DFT results

Calculations on Al4AsSb3 [R3m] (under biaxial strain of +3% in the (0001) plane) with DFT-PBEsol yield a strain normal to the (0001) plane of -1.611 %.
Calculations on antiperovskite Cr3GaN with PET-OMat-S (machine-learned potential) yield a volume of 11 Å³/atom.
Calculations on Cu3Au-type Pt3Zn with DFT-PBE yield a volume of 15 Å³/atom. Measurements on it find a volume of 14.75 Å³/atom (diffraction).
With SevenNet-l3i5 (machine-learned potential), we obtain for Ti3Ni5 [Im-3m] (remark: without LO-TO splitting) a highest zone-center phonon of 296 cm-1.